Simulation summary

- NaLaNiWO6 (P21/m), Pb substituting for Na, 1 in 4: HSE06 hybrid DFT calculated largest energy gap near the Fermi level 3.647 eV, calculated highest occupied to lowest unoccupied eigenvalue gap 0.070 eV, total spin magnetic moment of the cell 7 Bohr magnetons, highest spin magnetic moment among all atomic sites 1.755 Bohr magnetons
- monoclinic Cd$_6$S$_5$Se (P2/m), Te dopant on a Se site (TeSe), 1 out of 4: HSE06 hybrid DFT calculated largest energy gap near the Fermi level 0.598 eV, calculated highest occupied to lowest unoccupied eigenvalue gap 0.598 eV
- monoclinic MoW$_3$S$_3$Se$_5$ (Pm), Fe dopant on a Mo site (FeMo), 1 out of 4: HISS calculated largest energy gap near the Fermi level 0.752 eV, calculated highest occupied to lowest unoccupied eigenvalue gap 0.752 eV, total spin magnetic moment of the cell 2 Bohr magnetons, highest spin magnetic moment among all atomic sites 2.573 Bohr magnetons
- monoclinic ordered Cd$_{0.5}$Zn$_{0.5}$Se (C2): DFT (PBEsol) calculated largest energy gap near the Fermi level 0.748 eV, calculated highest occupied to lowest unoccupied eigenvalue gap 0.748 eV [lab value: Cd0.5Zn0.5Se (alloy, F-43m): band gap = 2.1 eV (experimental value quoted from Adachi's 2009 compilation)]
- rhombohedral Zn$_4$CdMgS$_6$ (R3), Al dopant on a Cd site (AlCd), 1 out of 4: r2SCAN meta-GGA calculated largest energy gap near the Fermi level 2.696 eV, calculated highest occupied to lowest unoccupied eigenvalue gap 0.000 eV
- MgBi2O6 (P42/mnm), Ti substituting for Bi, 1 in 8: r2SCAN+SOC calculated largest energy gap near the Fermi level 0.500 eV, calculated highest occupied to lowest unoccupied eigenvalue gap 0.000 eV [lab value: undoped MgBi2O6 (trirutile, P42/mnm): band gap = 1.66 eV (powder, UV-Vis diffuse reflectance)]
- CaAg2O4 (I41/a): r2SCAN meta-GGA calculated largest energy gap near the Fermi level 1.330 eV, calculated highest occupied to lowest unoccupied eigenvalue gap 1.330 eV
- monoclinic GeSiN$_2$O (Pc), F dopant on an O site (FO) (next to 1 Ge and 1 Si), 1 out of 8: DD-r2SCANH (remark: doubtful: a hybrid seldom loses a moment, so this one has probably kept a false state from its start) calculated largest energy gap near the Fermi level 2.906 eV, calculated highest occupied to lowest unoccupied eigenvalue gap 0.000 eV, total spin magnetic moment of the cell 0.000 Bohr magnetons, highest spin magnetic moment among all atomic sites 0.000 Bohr magnetons